[HSE06] ordered In0.25Al0.75Sb in P-43m, cubic: calculated minimum direct band gap = 1.51 eV, calculated energy gap including spin-orbit interaction = 1.27 eV
[RPBE] GaCo2Dy2(0 0 1) surface in Immm, orthorhombic (remark: relaxed again to a b axis 9% longer than its try's): E_ads(C) from RPBE = 1.47 eV
[r²SCAN] BaAg2Ge2 in I4/mmm, (110) surface: surface energy σ = 0.76 J/m²
[HSEsol] MoIn15As16 in Fmm2: calculated bandgap energy = 0.00 eV
[RPBE] Co2TbGe2(0 0 1) surface in I4/mmm, tetragonal: E_ads(N) from RPBE = -0.34 eV, E_ads(O) from RPBE = -1.13 eV, ΔE_N* − ΔE_O* (RPBE) = 0.792 eV
[r²SCAN] Pd3TlO4(1 1 0) surface in Fm-3m, cubic: surface energy σ = 1.27 J/m²
[r²SCAN] Ba2PbGeO5 in P21, (100) surface: surface energy σ = 0.53 J/m²
[r2SCAN+rVV10] Bi4Au2Ba in P4_2/mnm, tetragonal: formation enthalpy = -0.34 eV/atom
[RPA, on RPBE's structures] NbSiAs in P4/nmm, (001) surface, sites: 1: H adsorption energy (RPA) = 0.08 eV
[r²SCAN] RhMg2Ge2 in C2/m, monoclinic: magnetic moment = 0.00 Bohr magnetons per atom
[r2SCAN, against HSE06's band edges] tetragonal yttrium oxide fluoride, magnesium substituting for yttrium (Mg(Y)): acceptor level above the VBM = 1.43 eV, min(E_T − E_V, E_C − E_T) for the deepest defect level = 1.43 eV, peak emission energy E_em of the defect = 3.52 eV, classical carrier capture barrier ΔE_b = 1.83 eV
[r²SCAN] MgTiN2 in R-3m: ρ = 4.26 g cm⁻³, energy above the convex hull of competing phases = -119 meV atom⁻¹, cohesive energy per atom = 5.56 eV/atom
[r2SCAN+D4] Ti3Te2 in I4/mmm, tetragonal: magnetic moment = 0.00 Bohr magnetons per atom
[r²SCAN] Pd4Te in Fdd2, (100) surface: workfunction = 4.76 eV
[r2SCAN+rVV10] magnesium scandium sulfide(1 0 0) surface in Fd-3m, cubic: E_vac − E_CBM (semilocal DFT) = 4.04 eV, ionization energy (IE) calculated with a semilocal XC functional = 6.00 eV
[r²SCAN] Y4Te3 in Cmmm, orthorhombic: magnetic moment = 0.00 Bohr magnetons per atom
[r²SCAN] ZnNb8 in I4/mmm, tetragonal: magnetic moment = 0.00 Bohr magnetons per atom
[r²SCAN] Mo3Zn3C in Fd-3m: volume = 12.9 Å³ per atom
[the study of a defect (r2SCAN+rVV10, against HSE06's band edges)] realgar (arsenic monosulfide), carbon substituting for sulfur (C(S)): defect formation energy at mid-gap under the most favorable growth conditions = 2.94 eV
[HSE06] RuPS in P2_1/c, monoclinic: valence-band N_v*K* at the HSE06 level = 2.2, minimum effective mass of holes over all directions at the HSE06 level = 0.60 m₀, m_h* in the heaviest direction (HSE06) = 1.56 m₀, minimum same-k energy spacing between the topmost valence band and the next near the valence band maximum in HSE06 = 0.02 eV, assured hole Fermi surface complexity factor (HSE06) = 1.1, assured hole density-of-states effective mass (HSE06) = 0.95 m₀
[r²SCAN] Ga16Ag15NaSe24S8(1 1 0) surface in P1, triclinic: surface energy σ = 0.40 J/m²
[r²SCAN] ordered PbZr0.5Ti0.5O3 in I4mm, tetragonal: formation enthalpy = -2.61 eV/atom
[r2SCANh] ZnHg2Te3 in Cc, monoclinic: formation enthalpy = -0.36 eV/atom
[r2SCANh] TmBi3Nb12O36 in Cm, no spin: formation enthalpy = -2.74 eV/atom
[r2SCAN+U] V4CrFe3O16 in P2/m, monoclinic (remark: with most of the surface rearranged): mean surface energy of the equilibrium morphology = 0.71 J/m², proportion of the equilibrium particle surface occupied by the dominant facet type = 37 %, flatness of the Wulff polyhedron = 1.13, degree of elongation of the equilibrium particle shape = 1.49, sphericity of the equilibrium crystal shape = 0.87, energy of formation of a 5 nm nanocrystal = -2.070 eV/atom
[r²SCAN] tetragonal potassium azide: ρ = 2.06 g cm⁻³, energy above the convex hull of competing phases = -30 meV atom⁻¹, cohesive energy per atom = 4.00 eV/atom [measured: density 2.04 g/cm³ (293 K)]
[r²SCAN] FeB-type zirconium monogermanide(2 1 1) surface: workfunction = 3.78 eV
[r²SCAN] MgGeAs2 in I-42d, (110) surface (remark: on (110), C next to Mg, H to As): ΔE‡_diss(CH4*, r²SCAN) = 1.76 eV, r2SCAN E_act for surface dissociation of CH4 (gas-phase initial state) = 1.62 eV, CH4 dissociated-state energy with the fragments next to each other (r2SCAN meta-GGA) = 1.27 eV, transition-state energy E_TS for dissociative adsorption of CH4 (r²SCAN) = 1.62 eV
[r²SCAN] Ir3YB2 in P6/mmm, hexagonal: volume = 13.4 Å³ per atom [measured: Ir3YB2 (C2/m): volume 13.18 Å³/atom (diffraction)]
[GGA-PBEsol] GaFe2YC in Cmcm, orthorhombic: ρ = 6.91 g cm⁻³, energy above the convex hull of competing phases = 49 meV atom⁻¹, DOS at the Fermi level = 0.55 per eV per atom
[r2SCAN, against HSE06's band edges] α-strontium metagermanate, chlorine at an interstitial site (Cl(i)): acceptor level above the VBM = 2.00 eV, min(E_T − E_V, E_C − E_T) for the deepest defect level = 2.00 eV
[r²SCAN] Pd2SrSb2 in P4/nmm, tetragonal: formation enthalpy = -0.83 eV/atom